Simulation summary

PBE predicts that CaCdGe (P-62m) has a calculated band-gap energy of 0.00 eV.

r2SCAN0 predicts that SnSi2O6 (C2) has a calculated band-gap energy of 6.37 eV.

vdW-DF2 predicts that TiSeS (P3m1) (remark: doubtful: so small a gap may close between the k-points) has a calculated band-gap energy of 0.04 eV.

GW (G0W0@PBE) gives rock-salt BaS (Fm-3m) a calculated band-gap energy of 3.43 eV. In experiments on BaS (Fm-3m), the band gap is 4.0 eV.

PBEsol+D3(BJ) gives InGaN2 (P3m1) (-0.5% uniaxial strain along [11-20]) a calculated band-gap energy of 0.32 eV. In experiments on In0.5Ga0.5N (alloy, wurtzite, P63mc), the band gap is 1.75 eV (film, 295 K, optical absorption).

HSE06 gives a sheet of ScSbSTe2 a calculated band-gap energy of 1.44 eV.

LAK predicts that PtPdGeSi (Pmc21) (on the lattice of PtNiGeSi) has a calculated band-gap energy of 0.00 eV.

PBE predicts that Zr3V2S2Se8 (P3m1) has a calculated band-gap energy of 0.00 eV.

PBEsol gives ordered Sn1.5GeSi0.5N4 (Pm) a calculated band-gap energy of 0.80 eV.

PBE gives Ga7AlP3As5 (Pm) a calculated band-gap energy of 0.99 eV.

HSE06@PBE predicts that ordered TlGaSe0.5Te1.5 (Pma2) has a calculated band-gap energy of 0.93 eV.

RPBE gives alpha-Al2O3 a calculated band-gap energy of 6.23 eV. Experimentally, it has a band gap of 8.7 eV (α, single crystal).

PBE gives SnCd2Se3 (I4/mmm) (ε_biax = -1.2% in the (100) plane) a calculated band-gap energy of 0.00 eV.

PBE predicts that a sheet of SnO (uniaxially strained by +4% along a shortest lattice vector) has a calculated band-gap energy of 2.87 eV.

r²SCAN predicts that WNb (P2_1/m) has a calculated band-gap energy of 0.00 eV.

PBE predicts that Ba2LiScO4 (P4/mmm) (+1% biaxial strain in the (001) plane) has a calculated band-gap energy of 1.88 eV.

r²SCAN gives In3Cu5O4 (C2) (ε_biax = -2% in the (001) plane) a calculated band-gap energy of 0.00 eV.

PBE predicts that ordered Mg0.75Zn0.25S0.25Se0.75 (R3m) has a calculated band-gap energy of 2.18 eV.

GFN1-xTB (tight binding) predicts that B8N7P (Pm) (-1.6% uniaxial deformation along [010]) has a calculated band-gap energy of 3.59 eV.

GW (G0W0@PBE) gives ordered Sn0.5Ge0.5Se0.75Te0.25 (Pm) a calculated band-gap energy of 0.81 eV.

PBE+rVV10L predicts that K4ZnP2 (R-3m) (ε_biax = +0.5% in the (0001) plane) has a calculated band-gap energy of 0.95 eV.

LAK predicts that W3Ru3AlSi2 (P-62m) (P = 8 GPa) has a calculated band-gap energy of 0.00 eV.

PBE+U gives PbGeTi2O6 (P4/mmm) a calculated band-gap energy of 2.30 eV.

B3LYP gives cubic Ag2O (Pn-3m) (-2.4% biaxial strain in the (001) plane, other dimensions held) a calculated band-gap energy of 1.64 eV. Experimentally, unstrained Ag2O (Pn-3m) has a band gap of 1.2 eV (approximate value).